Computed values

trigonal Mo3InLiO8 (P3m1) by HSE → calculated band gap 2.7 eV
cubic PbSrCs2Cl6 (Fm-3m) by r2SCAN+rVV10 → band centre from the valence band top (filled shells, Cl 3p) -1.71 eV
Sc5Sb2As (Pnma) by r²SCAN → states at the Fermi level per eV per atom of its element (Sc 3d) 1.03, states at the Fermi level per eV per atom of its element (Sb 5s) 0.004, states at the Fermi level per eV per atom of its element (Sb 5p) 0.063, states at the Fermi level per eV per atom of its element (As 4s) 0.006, states at the Fermi level per eV per atom of its element (As 4p) 0.055
rhombohedral Rh4Y3 (R-3) by r²SCAN → states at the Fermi level 0.54 per eV per atom
La2Cu3Ge (Fmmm) by r²SCAN → mean Bader charge (La) 1.49 e, mean Bader charge (Cu) -0.62 e, mean Bader charge (Ge) -1.14 e
triclinic CrLa2LiO6 (P-1) by r2SCAN+U → other spins edge below the valence band top 1.28 eV, other spins edge above the conduction band bottom 0.87 eV
triclinic C24H28N4O4 (P-1) by r2SCAN+rVV10 → electrons per atom (filled shells, N 2p) 2.6, band centre from the valence band top (filled shells, N 2p) -5.16 eV
tetragonal CuTiHf2 (P4/mmm) by r²SCAN → absorption of a small sphere in water (400 to 700 nm) 17 μm²/μm³, absorption of a small sphere in water (700 to 1350 nm) 3.6 μm²/μm³
orthorhombic Al4InS7 (Pmn21) by r²SCAN → shear modulus 17.9 GPa, Young's modulus 42.6 GPa, Poisson ratio 0.19, density 2.55 g/cm³, hydrostatic bulk modulus 23.1 GPa, universal anisotropy index 0.42
LaFeO3 (P4mm) by r2SCAN+U → hole mass (in the ab plane) 0.93 m_e, hole mass (along c) 0.92 m_e
monoclinic Sr2MgB2O6 (C2/m) by GW (G0W0 from r2SCAN) → calculated band gap 7.9 eV; vs observed: optical gap = 7.21 eV (single crystal, UV cut-off edge in transmission)
tetragonal Cr2CuBiO8 (I-4m2) by r2SCAN+U → nearest neighbours (Cr–O) 1.64 Å, nearest neighbours (Cu–O) 2.29 Å, nearest neighbours (Bi–O) 2.31 Å
FeTh2Se5 (C2/c) by r²SCAN → electron mass (along b) 5.0 m_e, electron mass (at 3° from the normal to the bc plane) 5.2 m_e, electron mass (at 3° from c) 8.1 m_e
MgPd2Al2 (P4/mbm) by r²SCAN → mean Bader basin volume (Mg) 6.4 Å³, mean Bader basin volume (Pd) 27.2 Å³, mean Bader basin volume (Al) 8.6 Å³
hexagonal Bi3Sr2Ba3 (P63/mcm) by r2SCAN+rVV10 → bulk modulus 28 GPa
YPt5Ge2 (Immm) by r²SCAN → unscreened plasma energy of free electrons 3.55 eV, least unscreened plasma energy over polarisations 3.24 eV, lowest plasmon 15.20 eV, sunlight absorbed by an opaque piece 44 %, daylight through a 10 nm film 22 %, width of hyperbolic range 0.00 eV
monoclinic VCsHP3O10 (C2/c) by r2SCAN+U → hole mass (at 2° from a) 12 m_e, hole mass (along b) 24 m_e
trigonal Au6TlCs3S5 (P31m) by r2SCAN+rVV10 → mean Bader charge (Cs) 0.82 e, mean Bader charge (Tl) 0.53 e, mean Bader charge (Au) 0.00 e, mean Bader charge (S) -0.60 e
BaPtAgSn2 (P4/nmm) by r²SCAN → unscreened plasma energy of free electrons 4.57 eV, least unscreened plasma energy over polarisations 3.85 eV, lowest plasmon 11.09 eV, plasmonic quality −ε1/ε2 at 633 nm 0.50, sunlight absorbed by an opaque piece 40 %, daylight through a 10 nm film 38 %
monoclinic Sn2Ba3Ge4 (C2/m) by r²SCAN → interband ε2 (3 eV) 18, interband ε2 (5 eV) 7.9
orthorhombic PuLa3O4Cl4 (Pmm2) by r²SCAN → site moments (Pu) 4.37 μB
hexagonal LuHCl2 (P63/mmc) by r2SCAN + spin-orbit coupling → r2SCAN gap with the coupling 4.61 eV
hexagonal InVTiC (P-6m2) by r²SCAN → colour CIELAB (L*) 76, colour CIELAB (a*) -3, colour CIELAB (b*) 1, colour CIELAB (C*) 3
PdAgZn2 (Fm-3m) by r²SCAN → states at the Fermi level 0.29 per eV per atom